Simulation summary

crystal, space group, system, theory, mean atomic volume [A^3/atom], expt.
ZnInGaS4, "I-4, tetragonal", -, r2SCAN+D4, 22.1, -
Cs4Br3I, "Cmmm, orthorhombic", -, LC-ωPBE, 51.6, -
Pb2GaNbO6, P4/mmm, -, PBEsol, 12.5, -
YPtSb, "F-43m, cubic", -, PET-OMAD-S (machine-learned potential), 23.2, volume = 23.05 Å³/atom (diffraction)
Al2PAs, "P-4m2, tetragonal", uniaxial [001] strain of -1.2%, optPBE-vdW, 22.2, -
CaPtN, "P4/mmm, tetragonal", -, optB88-vdW, 16.7, -
wurtzite BP, P63mc, -1.6% uniaxial strain along [0001], PET-OMAD-S+D3(BJ) (machine-learned potential), 11.2, unstrained BP (F-43m): volume = 11.68 Å³/atom (diffraction)
α-SrSiO3, "C2/c, monoclinic", under biaxial strain of +1.6% in the (100) plane, PBEsol, 15.0, "unstrained SrSiO3 (C2/c): volume = 14.87 Å³/atom (293 K, diffraction)"
Ga4NSb2As, "I-42m, tetragonal", -, PBEsol, 21.8, -
MgAg2Sn, "P4/mmm, tetragonal", -, LDA, 18.2, -
low-pressure Mg3BN3, -, -, mBEEF, 12.3, volume = 12.46 Å³/atom (diffraction)
CuAgZnSiSe4, "I-4, tetragonal", -, HSE06, 22.9, -
Rb3WO3F3, "R3, rhombohedral", -, r2SCAN, 19.0, -
K2HfBr6, "C2/m, monoclinic", -, r2SCAN, 33.5, -
CsCuSe, "Cmcm, orthorhombic", uniaxial [100] strain of +1.2%, r2SCAN, 37.0, -
InGa2TeSe2, "P3m1, trigonal", under biaxial strain of +2.4% in the (0001) plane, r2SCAN+D3(BJ), 29.0, -
SrSbN, "P2_1/m, monoclinic", -, GAM, 25.4, -
Sc4O4IBr3, Cm, -, MACE-MPA-0+D3(BJ) (machine-learned potential), 20.4, -
β-ZrSi, Cmcm, -1.2% uniaxial strain along [010], PET-OMat-S (machine-learned potential), 17.6, unstrained ZrSi (Cmcm): volume = 17.49 Å³/atom (diffraction)
Ti6N2O, "P-31m, trigonal", -, r2SCAN+rVV10, 12.2, -
Ba2STe, "P4/mmm, tetragonal", -, PET-OMAD-S+D3(BJ) (machine-learned potential), 35.8, -
V3Cu2, "I4/mmm, tetragonal", under 4 GPa pressure, HISS, 12.2, -
β-MoSi2, -, -, r2SCAN, 13.3, MoSi2 (I4/mmm): volume = 13.42 Å³/atom (diffraction)
LiAlGe, "F-43m, cubic", -, PBEsol, 17.6, "volume = 17.81 Å³/atom (293 K, diffraction)"
Hf2CuPdAl2, "C2/m, monoclinic", -, r2SCAN, 16.2, -
white tin (Sn), -, uniaxial [110] strain of -3%, r2SCAN, 27.2, "unstrained Sn (I41/amd): volume = 27.06 Å³/atom (298 K, diffraction)"
Cs2KLuCl6, "Fm-3m, cubic", -, r2SCAN0, 34.0, -
ottemannite (Sn2S3), -, uniaxial [010] strain of +0.5%, HSE06, 25.3, unstrained Sn2S3 (Pnma): volume = 23.28 Å³/atom (diffraction)
NaBiHf2O6, Imm2, +2% uniaxial strain along [001], HSE06, 13.4, -
Zr3C2N, "I4/mmm, tetragonal", -, r2SCAN+rVV10+SOC, 12.7, -
Cd2Ag3, Immm, -3% uniaxial strain along [001], PET-OMat-S (machine-learned potential), 19.0, -
GePb2Te3, P-3m1, at 2 GPa, PET-OMAD-S (machine-learned potential), 29.5, -